Calculated properties

Task: estimate the SCAN result for HgMgYZn2 (I-4m2).
Answer: theoretical band gap 0.0 eV

Task: estimate the DFT (PBEsol) result for SSe2Y2 (Immm) (+3% (100) biaxial strain).
Answer: theoretical band gap 0.9 eV

Q: What does DFT (PBEsol) give for TaNb3CN (Imm2) (remark: without LO-TO splitting)?
A: The highest zone-center phonon is 668 cm-1.

Task: estimate the DFT (PBEsol) result for Zr6ZnAg (Pm-3).
Answer: resistivity at 300 K 64 μΩ cm

Q: What does DFT (PBEsol) give for ordered LiBeAs0.25P0.75 (Imm2)?
A: The lowest optical phonon at the zone centre (negative if imaginary) is 96.42 cm⁻¹, the mean electronic relative permittivity is 10.98 and the long-wavelength refractive index (mean over directions) is 3.313.

Task: estimate the vdW-DF-C09 result for ordered Cd0.5Zn0.5S (R3m).
Answer: volume 22 Å³/atom

Task: estimate the PET-OMat-S+D3(BJ) (machine-learned potential) result for MoSTe (Cm) (uniaxial strain ∥ [010]: +3%, transverse dimensions constant) (remark: without LO-TO splitting).
Answer: highest zone-center phonon 410 cm-1

Task: estimate the r2SCAN+rVV10 result for ordered Zr0.5Ti0.5Si (P21/m).
Answer: volume 16 Å³/atom

Task: estimate the DFT (PBEsol) result for Sr2Zn2Al (Immm).
Answer: density of states within about 0.2 eV of the Fermi level 0.594 states/eV per atom, shear modulus (Hill average) 22.54 GPa, Young's modulus (Hill average) 56.07 GPa, Drude plasma energy (mean over directions) 4.205 eV, resistivity times mean free path, ρλ (mean over directions) 16.12 10⁻¹⁶ Ω m² and Poisson's ratio (Hill average) 0.244

Q: What does DFT (PBEsol) give for BeSe4Zn3 (P-43m)?
A: The volume is 21 Å³/atom.

Q: What does PET-OMAD-S+D3(BJ) (machine-learned potential) give for Al2Cl2SSe (P-1) (remark: doubtful: it relaxed to a cell whose proportions differ from the given one's by over 8%)?
A: The formation energy is -1.2 eV/atom.

Q: What does MACE-MPA-0 (machine-learned potential) give for Ba2CN2O (R-3m)?
A: The shear modulus (Hill average) is 8.09 GPa, the Young's modulus (Hill average) is 23.24 GPa, the elastic constant C11 is 77.63 GPa, the elastic constant C12 is 54.16 GPa, the elastic constant C13 is 44.95 GPa and the elastic constant C33 is 103.6 GPa.

Task: estimate the r2SCAN meta-GGA result for AgAsCl6Fr2 (Fm-3m) ((001) in-plane biaxial strain of +2.4%, no out-of-plane cell relaxation) (remark: without LO-TO splitting).
Answer: highest zone-center phonon 244 cm-1

Q: What does r2SCAN meta-GGA give for Cr3FeMo2 (R-3m) (uniaxially strained by -1.5% along [11-20]) (remark: without LO-TO splitting)?
A: The highest zone-center phonon is 387 cm-1.

Q: What does MACE-MPA-0 (machine-learned potential) give for CdTe (cadmium telluride) (remark: without LO-TO splitting)?
A: The highest zone-center phonon is 124 cm-1.
Experimentally, CdTe (F-43m) has a highest zone-centre phonon of 141 cm⁻¹ (Raman scattering).

Q: What does r2SCAN meta-GGA give for Li3SbSeS3 (Cm)?
A: The theoretical band gap is 2.3 eV.